First-principles data

formula, symmetry, case, measured, theory, result
BeMnSiO4, Pc, -, -, PBE, formation energy -2.32 eV per atom
Sr₂Mg₂ON₂, No. 166, -, -, HSE06, calculated least direct gap 3.31 eV
Rb3AsSe4, Pnma, -, -, r2SCAN+rVV10, calculated least direct gap 1.66 eV
KCo4O8, I4/m, "u: 7.4, double counting: following, kelvin: 600", -, PBEsol+DMFT at 600 K with U = 7.4 eV, "magnetic ions' share of the states at the poorer edge of the gap by DMFT, taken as 0 if there is no gap or a wide band sets it 0.0 %"
ThTiGeO₆, No. 8, -, -, HSE06, formation energy -2.95 eV per atom
LiCoF₄, No. 109, -, -, r2SCAN+U, formation energy -2.50 eV per atom
YB₂C₂, No. 140, -, -, r²SCAN, volume 10.2 Å³ per atom
CoFe₂F₆, No. 12, -, -, r2SCAN+U, volume 11.8 Å³ per atom
ScPd2Ag, Fm-3m, -, -, PBE, density 8.89 g/cm³; energy above competing phases 38 meV/atom; cohesive energy 4.13 eV/atom; states at Fermi level 0.59 per eV per atom
NaMn₂AsTe, No. 10, -, -, r2SCAN+rVV10, magnetic moment 0.00 μB per atom
LaFeI₅Br, No. 1, -, -, r2SCAN+U+rVV10, density 4.75 g/cm³; energy above competing phases 115 meV/atom
CuCrPO5, C2/c, -, -, "a learned potential, which relaxed it where DFT didn't", "volume, as a learned potential alone relaxes it 10.65 Å³ per atom; formation energy, as a learned potential alone relaxes it -2.069 eV per atom; energy above rivals, as a learned potential alone relaxes it 11 meV per atom"
PbHfO3, R3c, -, "PbHfO3 (perovskite, Pbam): band gap = 3.4 eV (optical measurement)", PBE, calculated least direct gap 3.01 eV
Pt₄Al, No. 87, -, -, PBE, formation energy -0.45 eV per atom
PtSc2MoO6, Cmmm, -, -, r²SCAN, volume 11.7 Å³ per atom
BaSiOSe₂, No. 4, -, -, PBE, calculated band gap 3.22 eV
MgTi4Pd4Al, P4/mmm, -, -, r²SCAN, volume 15.6 Å³ per atom
PuNi3-type ThFe3, R-3m, -, "saturation moment per atom = 1.03 μB (PuNi3 type, 0 K)", r²SCAN, magnetic moment 1.62 μB per atom
Nd3Tl, Pm-3m, -, volume = 29.81 Å³/atom (diffraction), PBE, volume 31.3 Å³ per atom
RhIrPt, No. 107, -, -, r²SCAN, volume 14.4 Å³ per atom
K₄PbO₄, No. 121, -, -, r²SCAN, magnetic moment 0.00 μB per atom
LiLa2NiO6, R-3, -, -, r2SCAN+U, magnetic moment 0.10 μB per atom
Ce3Al2Si4, Amm2, -, -, PBE, formation energy -0.61 eV per atom
Na4MoO5, P-1, -, -, PBE, density 3.54 g/cm³; energy above competing phases 7 meV/atom; cohesive energy 4.50 eV/atom